| Crystal | Space group | Functional | Mean atomic volume [A^3/atom] | measured |
|---|---|---|---|---|
| LuRh3B2 | P6/mmm | r²SCAN | 12.9 | - |
| tungsten dinitride | P63/mmc, #194 | r²SCAN | 9.5 | WN2 (R-3m): volume = 13.18 Å³/atom (diffraction) |